compound; space group; case; expt.; method; remark; result
Pb2HfTiO6; Fm-3m; -; -; MS1; -; harmonic average of the effective mass of holes over crystal directions 0.455 m_0
C2H8ClN5O; P-1; -1.5% uniaxial strain parallel to [001]; -; DFT (LDA); -; harmonic average of the effective mass of holes over crystal directions 3.772 m_0
NaLi2CrF6; R-3; -; -; WC; doubtful; harmonic average of the effective mass of holes over crystal directions 9.033 m_0
LaScAl2O6; P4/mmm; +0.75% shear strain between [100] and [001]; -; AM05; -; "harmonic average of the effective mass of holes over crystal directions 0.764 m_0; E_strain 0.235 meV per atom; shear stress component 0.991 GPa"
Li4AlGa3O8; P1; -; -; DFT-PBEsol; -; harmonic average of the effective mass of holes over crystal directions 1.227 m_0
Sb4N6O; Pnnm; -; -; DFT-r2SCAN; -; harmonic average of the effective mass of holes over crystal directions 4.431 m_0
beryllium diphosphide (BeP2); P2_1/c; under 5 GPa; -; GAM; -; harmonic average of the effective mass of holes over crystal directions 0.417 m_0
vacancy-ordered double perovskite cesium hexachlorostannate; -; -; -; WC; doubtful; harmonic average of the effective mass of holes over crystal directions 1.415 m_0
S2As2O9; P2_1/c; -; -; LMBJ; doubtful; harmonic average of the effective mass of holes over crystal directions 2.872 m_0
AuCuBrI; P3m1; -; -; DFT-r2SCAN; -; harmonic average of the effective mass of holes over crystal directions 0.433 m_0
delafossite CuAlO2; R-3m; +2% uniaxial strain along [0001], other dimensions held; unstrained CuAlO2 (delafossite 3R, R-3m): hole mass 0.6 m_e (single crystal, in the basal plane, 300 K, ARPES); DFT (LDA); doubtful; harmonic average of the effective mass of holes over crystal directions 1.863 m_0
Cs3SO4H; P-43m; -; -; MGGAC; -; harmonic average of the effective mass of holes over crystal directions 0.670 m_0
Al8PAs5Sb2; R3m; biaxial ε∥ = -1%, (11-20) plane; -; DFT-r2SCAN; -; "harmonic average of the effective mass of holes over crystal directions 0.294 m_0; E_strain 2.323 meV per atom; half-trace of the in-plane stress tensor (compression negative) -1.546 GPa"
In3Sc2N5; C2/m; +2% uniaxial strain parallel to [001]; -; DFT (LDA); -; harmonic average of the effective mass of holes over crystal directions 0.453 m_0
ZnSn3O4; P4mm; -; -; rev-vdW-DF2; -; harmonic average of the effective mass of holes over crystal directions 0.913 m_0
HfZrPt2AlBi; I-4; +2% strain along [001], no Poisson relaxation; -; DFT-PBEsol; -; "harmonic average of the effective mass of holes over crystal directions 0.577 m_0; E_strain 5.183 meV per atom; uniaxial stress σ (positive in tension) 3.940 GPa"
Li5SbO5; C2/m; -; -; DFT (LDA); -; harmonic average of the effective mass of holes over crystal directions 1.425 m_0
bromine (Br); Cmce; -; -; r²SCAN+D3(BJ); -; harmonic average of the effective mass of holes over crystal directions 2.192 m_0
Sr2Ag2SeTeF2; Cm; -; -; DFT-PBEsol; -; "harmonic average of the effective mass of holes over crystal directions 0.463 m_0; Voigt–Reuss–Hill shear modulus 24.81 GPa; Young's modulus E in the Hill approximation 64.92 GPa; maximum zone-centre phonon frequency ω_max of the modelled cell 294.0 cm⁻¹; energy relative to the P4mm ordering 3.140 meV per atom; ν_VRH 0.308"
TeSeO4; C2; -; -; PBEsol+D3(BJ); -; harmonic average of the effective mass of holes over crystal directions 0.967 m_0
YAlCl6; C2; biaxially strained by +2% in the (001) plane, cell otherwise fixed; -; HSE06+D3; doubtful; harmonic average of the effective mass of holes over crystal directions 2.961 m_0
Rb2PdH6; Fm-3m; biaxial ε∥ = +1%, (001) plane; -; LDA+SOC; doubtful; harmonic average of the effective mass of holes over crystal directions 1.948 m_0
Li2BaGeO4; I-42m; -; -; DFT (LDA); doubtful; harmonic average of the effective mass of holes over crystal directions 1.117 m_0
lead tetrafluoride (PbF4); C2/c; -; -; DFT-r2SCAN; doubtful; harmonic average of the effective mass of holes over crystal directions 2.777 m_0
beta-SnSe; Cmcm; +2% uniaxial strain along [001], other dimensions held; unstrained SnSe (Pnma): hole mass 0.35 m_e (photoemission); mBJ; -; harmonic average of the effective mass of holes over crystal directions 0.135 m_0
LaBiSc2O6; Pmn2_1; -; -; DFT-r2SCAN; -; harmonic average of the effective mass of holes over crystal directions 2.187 m_0
PbSnS2; Amm2; biaxial ε∥ = +1%, (001) plane; -; DFT-r2SCAN; -; harmonic average of the effective mass of holes over crystal directions 0.221 m_0
Bi2InSbTe6; Pm; -; -; TASK; -; harmonic average of the effective mass of holes over crystal directions 0.244 m_0
C6H18Cr2N12; R-3; -; -; r²SCAN+rVV10; doubtful; harmonic average of the effective mass of holes over crystal directions 6.425 m_0
Ba2BiNbO6; P-1; -; -; DFT-r2SCAN; doubtful; harmonic average of the effective mass of holes over crystal directions 0.397 m_0
Ba2MgBi2; Cmc21; -2.4% uniaxial strain along [010]; -; DFT-PBEsol; -; "harmonic average of the effective mass of holes over crystal directions 0.194 m_0; E_strain 2.462 meV per atom; uniaxial stress σ (positive in tension) -0.802 GPa"
TlYbSe2; P63/mmc; -; -; mTASK; 4f levels left out; harmonic average of the effective mass of holes over crystal directions 0.312 m_0